{"compound": "PtRu3Gd2", "space_group": "#166", "method": "SevenNet-0 (machine-learned potential)", "lowest zone-centre optic mode frequency (negative when imaginary) [cm^-1]": 52.70}
{"compound": "AuPt", "space_group": "#166", "system": "on the lattice of PtPd", "method": "r2SCAN meta-GGA", "lowest zone-centre optic mode frequency (negative when imaginary) [cm^-1]": 83.18}
{"compound": "YLa2F3Br6", "space_group": "#12", "method": "r2SCAN+D3(BJ)", "crystal density [g/cm3]": 4.104, "average nearest-neighbor distance [angstrom]": 2.545, "cell length a [angstrom]": 6.304, "lattice parameter b [angstrom]": 12.28, "c [angstrom]": 9.886, "lattice angle β of the conventional cell [deg]": 107.2}
{"compound": "ordered Sn0.8Ge0.1Si0.1", "space_group": "#82", "method": "HSE06 hybrid DFT", "density of electronic states g(E) within roughly 0.2 eV on either side of the Fermi level [states/eV per atom]": 0.009}
{"compound": "vacancy-ordered double perovskite PtCs2Cl6", "space_group": "#225", "system": "at 4 GPa", "method": "HSE06@PBE", "calculated minimum vertical band gap [eV]": 2.967, "measured": "PtCs2Cl6 (Fm-3m) at ambient pressure: optical gap 2.16 eV (powder)"}
{"compound": "SnGe5", "space_group": "#115", "method": "GFN1-xTB (tight binding)", "volume [Å³/atom]": 25.6}
{"compound": "Pt3Ir6ZrHf2", "space_group": "#12", "system": "+0.75% biaxial strain in the (001) plane", "method": "HSE06 hybrid DFT", "volume [Å³/atom]": 15.6}
{"compound": "L12 HfPt3", "space_group": "Pm-3m", "system": "-2.25% biaxial strain in the (001) plane", "method": "GW (G0W0 from PBEsol)", "density of electronic states g(E) within roughly 0.2 eV on either side of the Fermi level [states/eV per atom]": 0.058}
{"compound": "AlIn2Sb3", "space_group": "#119", "system": "on the lattice of In2GaSb3", "method": "DFT (PBEsol)", "remark": "doubtful: a control may not isolate what it is meant to, or may not be quite as described", "average nearest-neighbor distance [angstrom]": 2.747, "mean bond length between the Al site and its 4 nearest neighbours [angstrom]": 2.693}
{"compound": "K2Ba2BiSb", "space_group": "P-4m2", "method": "HSE06 hybrid DFT", "calculated minimum vertical band gap [eV]": 1.469}
{"compound": "B2 GaCo", "method": "DFT-LDA", "remark": "without LO-TO splitting", "highest phonon wavenumber at q = 0 (without LO–TO splitting) [cm^-1]": 251}
{"compound": "AlCdSbSe", "space_group": "#160", "system": "-1% biaxial strain in the (0001) plane", "method": "DFT (PBEsol)", "volume [Å³/atom]": 28.1}
{"compound": "Ca3SrTe3S", "space_group": "#38", "method": "vdW-DF-cx", "volume [Å³/atom]": 30.3}
{"compound": "Ga2Sb", "space_group": "P63/mmc", "system": "+1.2% uniaxial strain along [0001]", "method": "DFT (PBEsol)", "remark": "without LO-TO splitting", "highest phonon wavenumber at q = 0 (without LO–TO splitting) [cm^-1]": 143}
{"compound": "Sc2Na2S3Te", "space_group": "#5", "system": "on the lattice of Na2Al2S3Te", "method": "r2SCAN meta-GGA", "static dielectric constant κ": 7.9}
{"compound": "Cd2Mg2STe3", "space_group": "#8", "method": "r2SCAN meta-GGA", "shortest S–X distance (X in the first shell) [angstrom]": 2.541, "maximum first-shell bond length around sulfur [angstrom]": 2.599}
{"compound": "TcKRb2O4", "space_group": "#82", "method": "r2SCAN meta-GGA", "lowest zone-centre optic mode frequency (negative when imaginary) [cm^-1]": 53.28, "ε∞ (isotropic average)": 3.076, "long-wavelength refractive index n∞ averaged over polarisation directions": 1.754}
{"compound": "SbN2SeS", "space_group": "#12", "method": "r2SCAN+D3(BJ)", "avg. distance from Se to its 3 NNs [angstrom]": 2.751, "avg. distance from S to its 3 NNs [angstrom]": 2.644}
{"compound": "In3Sc2La", "space_group": "#123", "method": "DFT-LDA", "density of electronic states g(E) within roughly 0.4 eV on either side of the Fermi level [states/eV per atom]": 0.781}
{"compound": "CaO", "space_group": "P63/mmc", "method": "r2SCAN meta-GGA", "GH [GPa]": 35.86, "VRH-averaged elastic modulus E [GPa]": 95.42, "C11 [GPa]": 124.4, "C12 [GPa]": 96.82, "C13 [GPa]": 48.89, "measured": "CaO (Fm-3m): Young's modulus 200 GPa (ceramic); CaO (lime, Fm-3m): shear modulus 81.2 GPa (298 K)"}
{"compound": "CaZn2Al", "space_group": "R-3m", "system": "on the lattice of CaCu2Al", "method": "r2SCAN meta-GGA", "basal-plane ρλ [10⁻¹⁶ Ω m²]": 10.28, "ρλ product along [001] [10⁻¹⁶ Ω m²]": 15.59}
{"compound": "RbBeP", "space_group": "P-6m2", "method": "r2SCAN meta-GGA", "remark": "doubtful", "hole conductivity effective mass (directional harmonic mean) [m_e]": 0.447}
{"compound": "LiCuPt2", "space_group": "#225", "method": "LDA (VWN)", "density of electronic states g(E) within roughly 0.2 eV on either side of the Fermi level [states/eV per atom]": 0.754, "mean magnitude of the group velocity on the Fermi surface [10⁵ m/s]": 3.716}
{"compound": "AuCu", "space_group": "Pm-3m", "method": "vdW-DF-cx", "density of electronic states g(E) within roughly 0.2 eV on either side of the Fermi level [states/eV per atom]": 0.296}
{"compound": "ordered InP0.25Sb0.75", "space_group": "#38", "method": "HSE06 hybrid DFT", "calculated band-gap energy [eV]": 0.00}
{"compound": "BaF2", "space_group": "#194", "method": "SCAN0", "calculated band-gap energy [eV]": 9.23, "measured": "BaF2 (cubic fluorite, Fm-3m): band gap 11.0 eV"}
{"compound": "OsRbF6", "space_group": "#166", "method": "DFT-LDA", "volume [Å³/atom]": 14.6}
{"compound": "Hg4SSeTe2", "space_group": "#38", "method": "PET-OMat-S (machine-learned potential)", "K0 [GPa]": 38}
{"compound": "ZnRuBa2O6", "space_group": "#225", "method": "optB86b-vdW", "remark": "not the ground state; doubtful: it includes the strain energy of another functional's geometry", "heat of formation [eV per atom]": -2.11}
{"compound": "Pb3ZnSeTe3", "space_group": "Cm", "method": "r2SCAN meta-GGA", "hole conductivity effective mass (directional harmonic mean) [m_e]": 0.374, "GH [GPa]": 12.31, "VRH-averaged elastic modulus E [GPa]": 31.55, "polycrystalline Poisson's ratio ν (Hill average)": 0.282, "vL (polycrystal) [km s⁻¹]": 2.379}
{"compound": "AlCuTe2", "space_group": "#6", "system": "at 1.5 GPa", "method": "r2SCAN+D3(BJ)", "lowest zone-centre optic mode frequency (negative when imaginary) [cm^-1]": 24.47}
{"compound": "CaBa3H4N4", "space_group": "#107", "method": "HSE06 hybrid DFT", "calculated band-gap energy [eV]": 2.54}